First-principles data

monoclinic Hf₂TiVO₈ in Pm, no. 6, (010) in-plane biaxial strain of +2.25% by DFT-PBE => largest local magnetic moment (spin contribution) 1.056 Bohr magnetons
manganese phosphorus trisulfide, isolated sheet, biaxial in-plane strain ε = -1.5% by DFT-PBE => largest local magnetic moment (spin contribution) 4.196 Bohr magnetons, E_strain 4.369 meV/atom, mean in-plane 2D stress (positive = tensile) -1.293 N/m
monoclinic Na₄RuIrO₆ in C2, no. 5, [100] axis strained uniaxially by +1.5% by HSE06@PBE => largest local magnetic moment (spin contribution) 1.524 Bohr magnetons
BiCrO3 in R32, -1% uniaxial strain along [0001] by DFT-PBE => largest local magnetic moment (spin contribution) 3.029 Bohr magnetons; vs lab value: unstrained BiCrO3 (C2/c): ordered moment 2.55 μB (for Cr, by neutron diffraction)
Mo4AlS8 in F-43m, +0.75% biaxial strain in the (001) plane by DFT-PBE => largest local magnetic moment (spin contribution) 0.000 Bohr magnetons
triclinic Na₆CoSi₂O₈ in P-1, no. 2 by PBE+U => largest local magnetic moment (spin contribution) 2.660 Bohr magnetons
Mn3FeNi3O8 in C2/m by DFT-r2SCAN => largest local magnetic moment (spin contribution) 4.430 Bohr magnetons
Mn5B3O9F in Cm by DFT-r2SCAN => largest local magnetic moment (spin contribution) 4.590 Bohr magnetons
tetragonal MnFe₂Al in I4/mmm, no. 139, (100) in-plane biaxial strain of -1% by WC (remark: doubtful) => largest local magnetic moment (spin contribution) 2.110 Bohr magnetons
MnP2O7 in P63/m, spins ferromagnetic by DFT-PBEsol => largest local magnetic moment (spin contribution) 2.355 Bohr magnetons
Ag5FeF8 in R-3m by DFT-r2SCAN => largest local magnetic moment (spin contribution) 4.260 Bohr magnetons
SrRu2FeSn6 in Cmcm by DFT-PBE => largest local magnetic moment (spin contribution) 1.480 Bohr magnetons
NiO in R-3m, -1.5% biaxial strain in the (0001) plane by DFT-PBE => largest local magnetic moment (spin contribution) 1.333 Bohr magnetons, E_strain 3.310 meV/atom, mean biaxial stress (tension positive) -3.613 GPa; vs lab value: unstrained NiO (rhombohedral, R-3m): ordered moment 2 μB (for Ni, neutron diffraction)
MgCoNbO4 in P4122 by PBE+U => largest local magnetic moment (spin contribution) 2.620 Bohr magnetons
rhombohedral MnCdTe₂ in R3m, no. 160, in the MnHgTe₂ lattice by DFT-PBEsol => largest local magnetic moment (spin contribution) 4.257 Bohr magnetons
tetragonal Tl₂MnGeTe₄ in I-42m, no. 121, (001) in-plane biaxial strain of -1.2% by RPBE => largest local magnetic moment (spin contribution) 4.424 Bohr magnetons